According to r²SCAN, SrAl2O4 (P21) has an E_form of -3.3 eV atom⁻¹. When it is measured, the formation enthalpy is -2325 kJ/mol (298 K, Barin's thermochemical tables). According to r²SCAN+D4, K₃Ta₂AsS₁₁ (Cc) has an E_form of -1.0 eV atom⁻¹. At the LDA level, L12 ScRh₃ shows an E_form of -0.6 eV atom⁻¹. Measurements on it find a formation enthalpy of -206.8 kJ/mol (powder, direct synthesis calorimetry). According to GGA-PBE, romarchite (tin monoxide) has an E_form of -1.3 eV atom⁻¹. In experiments on SnO (P4/nmm), the formation enthalpy is -285.8 kJ/mol (298 K, Barin thermochemical tables).